{"formula": "CaNi2Ga", "sg": "No. 194", "xc": "GGA-PBEsol", "V/N [Å³/atom]": 17}
{"formula": "SrCa2PbTe4", "sg": "No. 10", "xc": "GGA-PBEsol", "V/N [Å³/atom]": 33}
{"formula": "Ti2MnPt2CoAl2", "sg": "No. 5", "xc": "r²SCAN", "remark": "not the ground state; doubtful", "V/N [Å³/atom]": 14}
{"formula": "C7H5IO2", "sg": "No. 4", "case": "at 3 GPa", "experimental value": "C7H5IO2 (P21) at ambient pressure: volume 11.98 Å³/atom (153 K, diffraction)", "xc": "rVV10", "V/N [Å³/atom]": 10}
{"formula": "Au5ScS4", "sg": "No. 2", "xc": "GGA-PBEsol", "V/N [Å³/atom]": 20}
{"formula": "In3PAs2", "sg": "No. 164", "xc": "GFN1-xTB (tight binding)", "V/N [Å³/atom]": 20}
{"formula": "C10H6F6N2O2", "sg": "P-1", "case": "at 6 GPa", "experimental value": "C10H6F6N2O2 (P-1) at ambient pressure: volume 10.64 Å³/atom (294 K, diffraction)", "xc": "r²SCAN+D4", "remark": "doubtful: the cell isn't fully relaxed", "V/N [Å³/atom]": 8}
{"formula": "BaNbP2O8", "sg": "No. 164", "xc": "SevenNet-0 (machine-learned potential)", "V/N [Å³/atom]": 15}
{"formula": "AgAlS2", "sg": "No. 156", "case": "ε_[11-20] = -0.5%, uniaxial", "experimental value": "unstrained AgAlS2 (P3m1): volume 18.14 Å³/atom (diffraction)", "xc": "AM05", "V/N [Å³/atom]": 18}
{"formula": "ordered PtS1.6Se0.4", "sg": "No. 164", "xc": "r²SCAN+D3(BJ)", "V/N [Å³/atom]": 19}
{"formula": "Hf4ZrN4", "sg": "I4/m", "xc": "PET-MAD-S 1.6 (machine-learned potential)", "V/N [Å³/atom]": 13}
{"formula": "Na2Ba2UO2S4", "sg": "No. 2", "case": "ε_[001] = +2.4%, uniaxial", "experimental value": "unstrained Na2Ba2UO2S4 (P-1): volume 22.92 Å³/atom (100 K, diffraction)", "xc": "HSE", "V/N [Å³/atom]": 24}
{"formula": "GaAl3P3As", "sg": "P3m1", "xc": "r²SCAN", "V/N [Å³/atom]": 21}
{"formula": "Ba3RhC3N3", "sg": "P63/m", "case": "at 2 GPa", "xc": "CHGNet 0.3.0 (machine-learned potential)", "V/N [Å³/atom]": 20}
{"formula": "MnIr2Al3", "sg": "No. 123", "case": "(110) plane strained biaxially by -1.2%", "xc": "r²SCAN", "remark": "doubtful", "V/N [Å³/atom]": 13}
{"formula": "MoMnNi2", "sg": "No. 139", "xc": "AM05", "V/N [Å³/atom]": 12}